DFT results

[DFT-r2SCAN] Cd2Ag3 [Immm], -1.5% uniaxial strain along [001]: atomic volume = 18.3 Å3/atom
[PET-OMAD-S (machine-learned potential)] TiGaN₂ [P4/mmm, No. 123]: atomic volume = 9.5 Å3/atom
[DFT-PBEsol] MgCdZn2Se3S [Cm]: atomic volume = 23.8 Å3/atom
[DFT-r2SCAN] Zr₈Pt₂AgAu [I4/mmm, No. 139], -2.4% (100) biaxial strain: atomic volume = 20.2 Å3/atom
[DFT-PBEsol] ordered YScSe₁.₅S₀.₅ [Pm, No. 6], -2% (001) biaxial strain: atomic volume = 20.3 Å3/atom
[DFT-PBEsol] VRh [Pm3̄m, No. 221]: atomic volume = 13.5 Å3/atom; vs measured: VRh (P4/mmm): volume 13.58 Å³/atom (diffraction)
[DFT-HSE06] CoSb2-type IrN₂, +2.4% (010) biaxial strain: atomic volume = 9.4 Å3/atom
[CHGNet 0.3.0 (machine-learned potential)] C40 VSi₂, -1.2% [112̄0] uniaxial strain: atomic volume = 12.7 Å3/atom; vs measured: unstrained VSi2 (P6422): volume 12.82 Å³/atom (diffraction)
[HSE12+SOC] TaNb3C2P2 [P3m1]: atomic volume = 13.3 Å3/atom
[HSEsol+SOC] Ga2NSb [Pmc21], at 2 GPa: atomic volume = 17.8 Å3/atom
[DFT-HSE06] TiV₄W [F4̄3m, No. 216]: atomic volume = 14.1 Å3/atom
[DFT-r2SCAN] LiRuP2O6 [R3]: atomic volume = 16.2 Å3/atom